Pt (space group Fm-3m) by EAM (force field) => volume 15.7 Å³/atom; vs expt.: volume = 15.08 Å³/atom (diffraction)
ordered Sc0.5Al0.5N (space group P-4m2, #115), +0.75% biaxial strain in the (100) plane by DFT-PBEsol => volume 12.4 Å³/atom